Calculated properties

BaZn2Cl6 (P-31m); a hybrid's calculation of manganese's light (HSE06 ΔSCF on r2SCAN+U's structure, scaled to measurement); Mn²⁺ emission energy: 1.91 eV
MAB phase Mo2AlB2 (Cmmm); r2SCAN; mean atomic volume: 11.1 Å³/atom
isolated Tl atom in bulk Cu subjected to +0.5 GPa at 237 °C; PBEsol (remark: positive pressure is hydrostatic tension); solute-vacancy binding energy E_b: 0.404 eV; Ω_rel of the solute: 11.5 Å³
BaAl4(100) surface (I4/mmm); r2SCAN; electron work function: 3.42 eV
UIn3 (I4/mmm); r2SCAN; maximum local magnetic moment: 2.74 μB; saturation magnetization: 0.00 T; abs(P(E_F)): 0.0 %; energy gain of the FM state over the most stable alternative spin configuration: -62.2 meV per magnetic atom [lab value: UIn3 (Pm-3m): ordered moment = 1 μB (for U)]
LaRhIn2(112) surface (Cmcm); learned potential, on a structure that it relaxed and DFT didn't; MLIP adsorption energy of C (MLIP-relaxed structure, no DFT relaxation): 3.17 eV; adsorption energy of CH3 predicted by a machine-learned interatomic potential on its own optimized structure, with no DFT optimization: 0.54 eV; machine-learning force field (MLFF) ΔE_ads(C) − ΔE_ads(CH3) after MLFF relaxation with no DFT refinement: 2.63 eV
Ag(100)|NiO|MgO at −0.5% strain; PBE+U; Φ: 3.03 eV; ΔE_ord: 63.7 meV; thin-film stress: -0.871 N/m; work of separation W_sep: 0.438 J m-2
Cu2CdI4 (I-42m); DD-r2SCANH with spin-orbit coupling; theoretical VBM–CBM gap: 2.95 eV